DFT results

neodymium disulfide (NdS2) (P2_1/c); r2SCAN; energy of formation -2.03 eV per atom [expt.: NdS2 (phase not stated): formation enthalpy = -138.8 kcal/mol (298 K)]
Ag2ZnSnS4 (I-42m), holes; r2SCAN with spin–orbit coupling (remark: The undoped crystal's own electrons and holes change the coefficient by 10 μV/K or more up to 10¹⁸ per cm³ at 600 K and up to 10¹⁹ at 900 K, and the second set's often at heavier doping and lower temperature too. Those values, of which some even have their sign reversed, hang on the gap, and on giving electrons and holes the same relaxation time. r2SCAN usually makes a gap too narrow. HSE06 gives these bands a gap of 1.34 eV); Seebeck coefficient at 300 K (doping 1e+18 per cm³) 566 μV/K; Seebeck coefficient at 300 K (doping 1e+19 per cm³) 370 μV/K; Seebeck coefficient at 300 K (doping 1e+20 per cm³) 189 μV/K; Seebeck coefficient at 300 K (doping 1e+21 per cm³) 68 μV/K
Cu4TiS4 (I-42m), at 600 K; r2SCAN; median free path (heat carriers) 31 nm; median speed (heat carriers) 2.6 km/s; median lifetime (heat carriers) 9.5 ps
SrBa4F10 (I4/m); HSE06; electronic permittivity 2.19; refractive index 1.48; birefringence 0.000; reflectance below the gap 0.037; electronic polarisability 19.4 Å³ per formula unit
Ga2MgBa2P4 (C2/m); r2SCAN with spin–orbit coupling (remark: The undoped crystal's own electrons and holes change the coefficient by 10 μV/K or more up to 10¹⁹ per cm³ at 600 K and up to 10²⁰ at 900 K, and the second set's often at heavier doping and lower temperature too. Those values, of which some even have their sign reversed, hang on the gap, and on giving electrons and holes the same relaxation time. r2SCAN usually makes a gap too narrow. HSE06 gives these bands a gap of 0.91 eV); undoped Seebeck coefficient (best conducting, 300 K) 570 μV/K; undoped Seebeck coefficient (best conducting, 600 K) -600 μV/K; undoped Seebeck coefficient (best conducting, 900 K) -425 μV/K; undoped Seebeck coefficient (second, 300 K) -1019 μV/K; undoped Seebeck coefficient (second, 600 K) 478 μV/K; undoped Seebeck coefficient (second, 900 K) 391 μV/K
MnSrO2I (Cmcm); r2SCAN+U; energy of formation -2.31 eV per atom
ordered SbTe0.5S2.5 (Cmcm), mobile electrons; r2SCAN with spin–orbit coupling (remark: The undoped crystal's own electrons and holes change the coefficient by 10 μV/K or more up to 10¹⁸ per cm³ at 600 K and up to 10¹⁹ at 900 K, and the second set's often at heavier doping and lower temperature too. Those values hang on the gap, and on giving electrons and holes the same relaxation time. r2SCAN usually makes a gap too narrow. HSE06 gives these bands a gap of 0.65 eV); Seebeck coefficient at 900 K (doping 1e+18 per cm³) -224 μV/K; Seebeck coefficient at 900 K (doping 1e+19 per cm³) -259 μV/K; Seebeck coefficient at 900 K (doping 1e+20 per cm³) -199 μV/K; Seebeck coefficient at 900 K (doping 1e+21 per cm³) -21 μV/K
NbSe2Br2 (C2/m), calculated at 300 K; r2SCAN+rVV10; lattice thermal conductivity 3.6 W/(m K); isotopically pure lattice thermal conductivity 3.6 W/(m K); lattice thermal conductivity in 100 nm grains 2.3 W/(m K); lattice thermal diffusivity 2.4 mm²/s; isochoric heat capacity 1.52 MJ/(m³ K); heat capacity weighted anharmonic linewidth percent of frequency 1.5
Al2Rb2Sb2O7 (P-3m1); r2SCAN; strongest infrared line 726 cm-1; strongest infrared line's intensity 4181 km/mol; total infrared intensity 6974 km/mol; highest polar longitudinal frequency 1028 cm-1
M'-yttrium tantalate (P2/c), mobile electrons; HSE06 with spin–orbit coupling; Seebeck coefficient at 300 K (doping 1e+18 per cm³) -628 μV/K; Seebeck coefficient at 300 K (doping 1e+19 per cm³) -430 μV/K; Seebeck coefficient at 300 K (doping 1e+20 per cm³) -237 μV/K; Seebeck coefficient at 300 K (doping 1e+21 per cm³) -79 μV/K
AlPtZr (P-62c); r2SCAN; resistivity at 300 K 210.0 μΩ cm
ordered Ga0.875Al0.125P (F-43m); r2SCAN; highest polar longitudinal frequency 448 cm-1
InCdSbSe (R3m); HSE06 with spin–orbit coupling; undoped Seebeck coefficient (a, 300 K) -35 μV/K; undoped Seebeck coefficient (a, 600 K) -6 μV/K; undoped Seebeck coefficient (a, 900 K) 0 μV/K; undoped Seebeck coefficient (c, 300 K) -399 μV/K; undoped Seebeck coefficient (c, 600 K) -275 μV/K; undoped Seebeck coefficient (c, 900 K) -238 μV/K
sodium tellurate (Na2TeO4) (Pbcn), mobile electrons; r2SCAN with spin–orbit coupling; highest power factor over relaxation time (300 K) 3.1 ×10¹⁰ W/(m K² s); highest power factor over relaxation time (600 K) 8.6 ×10¹⁰ W/(m K² s); highest power factor over relaxation time (900 K) 14 ×10¹⁰ W/(m K² s)
VBiPbO5 (P-1); r2SCAN; volume 16.2 Å³ per atom
Zr2Pd2InBi (I-42d); r2SCAN with spin–orbit coupling (remark: The undoped crystal's own electrons and holes change the coefficient by 10 μV/K or more up to 10¹⁹ per cm³ at 600 K and up to 10²⁰ at 900 K, and the second set's often at heavier doping and lower temperature too. Those values, of which some even have their sign reversed, hang on the gap, and on giving electrons and holes the same relaxation time. HSE06 gives these bands a gap of 0.56 eV); undoped carriers of each sign (300 K) 5.9e+15 per cm³; undoped carriers of each sign (600 K) 1.9e+18 per cm³; undoped carriers of each sign (900 K) 1.7e+19 per cm³
Zn2GeSiN4 (I-4); r2SCAN; vibrational free energy (50 K) 85 meV/atom; vibrational free energy (100 K) 84 meV/atom; vibrational free energy (200 K) 78 meV/atom; vibrational free energy (298 K) 65 meV/atom; vibrational free energy (600 K) -5 meV/atom; vibrational free energy (1000 K) -150 meV/atom
BiYS3 (P2_1/m); r2SCAN with spin–orbit coupling; undoped Seebeck coefficient with scattering by density of states (900 K) 425 μV/K
CaHfSi2O7 (C2); r2SCAN; nearest neighbours (Si–O) 1.61 Å; nearest neighbours (Hf–O) 2.06 Å; nearest neighbours (Ca–O) 2.27 Å
MoLuO4Cl (P-1), calculated at 600 K; r2SCAN; lattice thermal conductivity 1.5 W/(m K); isotopically pure lattice thermal conductivity 1.5 W/(m K); lattice thermal conductivity in 100 nm grains 1.4 W/(m K); lattice thermal diffusivity 0.67 mm²/s; isochoric heat capacity 2.29 MJ/(m³ K); heat capacity weighted anharmonic linewidth percent of frequency 6.2
TmCsSiS4 (P2_12_12_1); r2SCAN and r2SCAN+rVV10; largest Pockels coefficient 0.70 pm/V; largest n3r 6.12 pm/V; largest n3r over the permittivity along the field 0.64 pm/V
Lu6IrO12 (R-3), at 600 K; r2SCAN; lattice thermal conductivity 2.2 W/(m K); isotopically pure lattice thermal conductivity 2.2 W/(m K); lattice thermal conductivity in 100 nm grains 1.8 W/(m K); lattice thermal diffusivity 0.72 mm²/s; isochoric heat capacity 3.05 MJ/(m³ K); heat capacity weighted anharmonic linewidth percent of frequency 4.7
chromium uranate (CrUO4) (Pbcn), calculated at 600 K; r2SCAN+U; cubic forces at classical thermal displacements percent of harmonic 19; four phonon percent of heat carrying phonons scattering 5; tunnelling percent of conductivity 8
AgF (P63/mmc), holes; r2SCAN with spin–orbit coupling (remark: The undoped crystal's own electrons and holes change the coefficient by 10 μV/K or more up to 10¹⁹ per cm³ at 300 K, up to 10²⁰ at 600 K and up to 10²¹ at 900 K, and the second set's often at heavier doping and lower temperature too. Those values, of which some even have their sign reversed, hang on the gap, and on giving electrons and holes the same relaxation time. r2SCAN usually makes a gap too narrow. HSE06 gives these bands a gap of 1.43 eV); highest power factor over relaxation time (300 K) 31 ×10¹⁰ W/(m K² s); highest power factor over relaxation time (600 K) 49 ×10¹⁰ W/(m K² s); highest power factor over relaxation time (900 K) 42 ×10¹⁰ W/(m K² s)
Al2InSb3 (Cc), holes in the valence band; r2SCAN with spin–orbit coupling (remark: The undoped crystal's own electrons and holes change the coefficient by 10 μV/K or more up to 10¹⁸ per cm³ at 900 K, and the second set's often at heavier doping and lower temperature too. Those values hang on the gap, and on giving electrons and holes the same relaxation time. r2SCAN usually makes a gap too narrow. HSE06 gives these bands a gap of 1.39 eV); highest power factor over relaxation time (300 K) 5.1 ×10¹⁰ W/(m K² s); highest power factor over relaxation time (600 K) 16 ×10¹⁰ W/(m K² s); highest power factor over relaxation time (900 K) 32 ×10¹⁰ W/(m K² s)
defect chalcopyrite cadmium gallium telluride; HSE06; electronic permittivity 8.23; refractive index 2.87; birefringence 0.024; reflectance below the gap 0.233; electronic polarisability 37.7 Å³ per formula unit [expt.: refractive index = 3 (spectroscopic ellipsometry)]
Al2CaSr2As4 (C2/m); HSE06 with spin–orbit coupling; undoped conductivity over relaxation time (best conducting, 600 K) 0.0061 ×10¹⁸ per Ω m s; undoped conductivity over relaxation time (best conducting, 900 K) 0.15 ×10¹⁸ per Ω m s; undoped conductivity over relaxation time (second, 600 K) 0.0030 ×10¹⁸ per Ω m s; undoped conductivity over relaxation time (second, 900 K) 0.065 ×10¹⁸ per Ω m s; undoped conductivity over relaxation time (third, 600 K) 0.0010 ×10¹⁸ per Ω m s; undoped conductivity over relaxation time (third, 900 K) 0.022 ×10¹⁸ per Ω m s
Li2PO2N (Cmc2_1); r2SCAN; elastic constant (C44) 86.0 GPa; elastic constant (C55) 54.5 GPa; elastic constant (C66) 39.5 GPa
AlGaCa2O5 (Ima2), calculated at 600 K; r2SCAN; frequency below which heat is carried (50%) 76 cm-1; frequency below which heat is carried (90%) 457 cm-1
AgTeO4 (P2_1/c); r2SCAN; net moment 0.00 μB per atom
InSe2O5F (C222_1), calculated at 300 K; r2SCAN; median free path (heat carriers) 22 nm; median speed (heat carriers) 2.0 km/s; median lifetime (heat carriers) 10 ps
double perovskite InBa2SbO6, holes in the valence band; HSE06 with spin–orbit coupling; Seebeck coefficient at 600 K (doping 1e+18 per cm³) 805 μV/K; Seebeck coefficient at 600 K (doping 1e+19 per cm³) 607 μV/K; Seebeck coefficient at 600 K (doping 1e+20 per cm³) 409 μV/K; Seebeck coefficient at 600 K (doping 1e+21 per cm³) 213 μV/K